When a sheet of alpha-SnSe in Pnma (1 layer) is calculated with DFT (PBE) (remark: doubtful), the calculated band gap is 1.01 eV. In the lab, SnSe (alpha phase monolayer, staggered black-phosphorus type, Pnma) shows a band gap of 2.12 eV (monolayer, film, 4.2 K, scanning tunneling spectroscopy).
We ran PET-OMat-S+D3(BJ) (machine-learned potential) on Zn10S6TeSe3 in P1 and found that its volume is 21.2 Å³/atom.
We ran DFT (PBE) on rock salt LiBr and found that its energy of formation is -1.61 eV/atom. Experiment gives it a formation enthalpy of -83.9 kcal/mol (NaCl type, 298 K).
When a neutral C-on-Ge antisite (site 1 of 2) in Si2CGe in R3m (32-atom cell) is calculated with DFT-LDA, the density of states within about 0.4 eV of the Fermi level is 0.200 states/eV per atom.
When a 2D slab of SnGe₃Se₄ in P2₁/m (2 layers) is calculated with rev-vdW-DF2, the electron affinity is 3.92 eV.
When In₅As₂Sb₃ in R3m is calculated with DFT (PBEsol), the bulk modulus is 47 GPa.
When LaAgF4 in R-3m is calculated with DFT (PBEsol), the lattice constant a is 4.146 Å, the lattice constant c is 19.38 Å, the density is 5.572 g/cm³, the mean distance to the nearest neighbour is 2.388 Å and the shortest distance between two atoms is 2.283 Å.
When a sheet of NbSSe in P3m1 (4 layers) is calculated with DFT-LDA, the density of states within about 0.2 eV of the Fermi level is 0.594 states/eV per atom.
We ran DFT (PBEsol) on SnGeSi₈C₁₀ in Pm and found that its density is 4.021 g/cm³, its mean distance to the nearest neighbour is 1.901 Å, its lattice constant a is 5.452 Å, its lattice constant b is 3.145 Å, its lattice constant c is 13.04 Å and its β of the conventional cell is 98.01 °.
When LaLu₅ScAlO₁₂ in Cm is calculated with r2SCAN meta-GGA, the mean electron mass is 0.47 m_e.
When a neutral Mo vacancy (site 2 of 2) in TaMo3N4 in P-6m2 (32-atom cell, from the pure elements) is calculated with DFT (PBEsol), the defect formation energy is 1.03 eV.
We ran DFT (PBEsol) on β-LiPb in Pm-3m and found that its density of states within about 0.2 eV of the Fermi level is 0.357 states/eV per atom and its mean Fermi velocity is 13.56 10⁵ m/s.
We ran DFT (PBE) on LiCrSSe in R3m and found that its lattice constant a is 3.608 Å, its lattice constant c is 18.39 Å, its density is 4.085 g/cm³, its mean distance to the nearest neighbour is 2.500 Å and its shortest distance between two atoms is 2.450 Å.
When a neutral Se vacancy (next to 2 Sn and 1 Zr) in ZrSnS2Se2 in Pm (24-atom cell, from the pure elements) is calculated with DFT-LDA, the defect formation energy is 0.89 eV.
When a neutral missing P atom (VP) (site 1 of 3) in a sheet of SiP (36-atom cell) is calculated with optB88-vdW (remark: doubtful: the k-mesh, or the interpolation on it, may be too coarse), the work function is 5.19 eV.
We ran r2SCAN meta-GGA on a 2D slab of VMo₂ReS₈ and found that its electron affinity is 4.53 eV.